Computed values

B2 CoFe, ε_biax = -2% in the (111) plane; r2SCAN meta-GGA; calculated E_gap 0.00 eV [lab value: unstrained CoFe (phase not stated): band gap = 0 eV (metallic, no gap)]
RbMoSeO₆ (space group P312, no. 149), ε_[112̄0] = +3%, uniaxial; r2SCAN meta-GGA; c 6.213 Å; ρ_calc 4.125 g/cm³; average distance from each atom to its closest neighbor 1.986 Å; shortest Se–neighbor distance in the first coordination shell 1.838 Å; mean transverse strain ε_trans -1.067 %
Mg2Cd2S3Te (space group R3m); PET-OMat-S (machine-learned potential); V/N 27.2 Å3/atom
LuInO₃ (space group P2₁/m, no. 11), keeping the LuYO₃ lattice; DD-RSH-CAM+SOC; calculated E_gap 4.24 eV
hexagonal diamond Si (space group P63/mmc), +1.5% biaxial strain in the (0001) plane, other dimensions held; SCC-DFTB (tight binding); calculated E_gap 0.99 eV [lab value: unstrained Si (4-layer polytype, P63/mmc): band gap = 1.2 eV (optical transmission)]
CaCu₂Si₂N (space group Fmmm, no. 69); DFT-LDA; V/N 14.1 Å3/atom
CuSiAsS (space group R3m, no. 160); HSE06 hybrid DFT; calculated direct gap Eg,dir 1.219 eV; hole eff. mass (directional harmonic avg.) 0.373 m₀
TaAlSeCl₄ (space group C2, no. 5); DFT (PBEsol); hole eff. mass (directional harmonic avg.) 0.385 m₀
Li₂ZnGeS₂Se₂ (space group C2, no. 5); optB88-vdW; calculated E_gap 1.49 eV
SnPbC₃Si₃ (space group Pm, no. 6); r2SCAN meta-GGA; B0 65 GPa
Pt₂Al₃ (space group R3̄m, no. 166); r2SCAN meta-GGA (remark: doubtful); mean density of states in a window of roughly ±0.2 eV centred on EF 0.306 states/eV per atom
ZrSi2-type HfGe₂, ε_[001] = -1%, uniaxial; r2SCAN meta-GGA; V/N 17.7 Å3/atom [lab value: unstrained HfGe2 (Cmcm): volume = 18.03 Å³/atom (diffraction)]